DFT results

According to DFT-HSE06, Ag3ZnCu2Lu6 (space group No. 107) has a volume of 21.7 Å³/atom.
Experimentally, InSb (F-43m) has a volume of 33.85 Å³/atom (diffraction). According to rev-vdW-DF2, InSb (space group No. 187) has a volume of 28.2 Å³/atom.